Calculated properties

Crystal; Space group; System; expt.; Theory; Remark; Result
sodium metasilicate; No. 36; -; -; derived from AMSET without the carriers' screening of phonons (r²SCAN's bands fitted to HSE06's, with spin-orbit coupling), and from the phonons' Boltzmann equation (r²SCAN); -; maximum p-type thermoelectric figure of merit at 600 K (κL scaled from 300 K) 0.0288
zirconium molybdenum nitride ZrMoN2; No. 194; -; -; r²SCAN+rVV10; -; "ρ 8.25 g/cm3; energy above the lowest-energy combination of other phases 341 meV atom⁻¹; atomization energy per atom 6.41 eV atom⁻¹; DOS at the Fermi level 0.27 per eV per atom"
fcc nickel; -; -; plasma energy 4.88 eV (Drude fit by eye to infrared optical constants); r²SCAN, from the optical spectrum; -; Drude plasma frequency 7.79 eV
scandium molybdenum oxide ScMoO2; No. 15; -; -; Boltzmann equation in r²SCAN+U; -; average frequency-normalised phonon broadening at 300 K at the r2SCAN+U level 1.0 %
bixbyite lutetium oxide; -; -; band gap 5.8 eV (cubic); DD-r²SCANH with spin-orbit coupling; -; calculated band gap Eg 6.44 eV
orthorhombic zinc silicon nitride; -; -; -; evGW0 from r²SCAN; -; minimum vertical QP gap in eigenvalue-only self-consistent GW with fixed W (evGW0) 5.80 eV
ZrTiPt6; P63/mmc; -; -; r2SCAN; -; "shear modulus G 112 GPa; Young modulus 293 GPa"
CuInSiS4; No. 82; -; -; DD-r²SCANH with spin-orbit coupling; -; smallest vertical gap relative to the band gap Eg, both from DD-r2SCANH 0.05 eV
La2ON; No. 166; -; -; r2SCAN; -; bulk modulus K 132 GPa
AgAlCl4; I-4; -; -; r²SCAN+rVV10; -; magnetic moment 0.00 μB/atom
niobium platinum germanide NbPtGe; No. 62; -; -; r2SCAN; -; volume per atom 16.0 Å³ per atom
fcc copper; -; -; volume 11.50 Å³/atom (diffraction); r2SCAN; -; volume per atom 11.4 Å³ per atom
Ag2HgSnTeSe3; No. 8; -; -; r²SCANh; -; "calculated lowest direct bandgap 0.31 eV; ρ 6.36 g/cm3; energy above the lowest-energy combination of other phases 9 meV atom⁻¹"
cubic potassium hexafluoromanganate(IV); -; -; -; r2SCAN; -; bulk modulus K 24 GPa
K3FeO3; C2/m; -; -; r2SCAN; -; ΔEf -1.62 eV atom⁻¹
Cr2O3; R-3c; -; formation enthalpy -1139.7 kJ/mol, or -2.3624 eV/atom (298 K); r²SCAN+U; -; ΔEf -2.38 eV atom⁻¹
CuV2Te4; Pm; -; -; r2SCAN; -; ΔEf -0.43 eV atom⁻¹
silver scandium aluminum oxide Ag2ScAlO4; No. 164; -; -; HSE06; -; magnetic moment 0.00 μB/atom
zirconium vanadium oxide ZrV3O9; No. 15; -; -; r²SCAN+U; without LO-TO splitting; ω_max(Γ) 1018 1/cm
lead titanium oxide Pb3TiO5; No. 25; -; -; an optimally tuned hybrid with spin-orbit coupling; -; calculated band gap Eg 2.74 eV
AlB2; P6/mmm; -; bulk modulus 170 GPa; PBEsol; -; bulk modulus K 191 GPa
Ti3Sn7O20; Amm2; -; -; r2SCAN; -; ΔEf -2.29 eV atom⁻¹
Al5C3N; P63/mmc; (0001) surface; -; r2SCAN; -; E_surf 1.00 J/m2
FeSiB; No. 12; -; -; phonons alone in PBEsol, with the spins held in order, at 300 K; -; "phonon-limited electron MFP at 300 K 6.6 nm; ρph(300 K) 81.30 μΩ cm"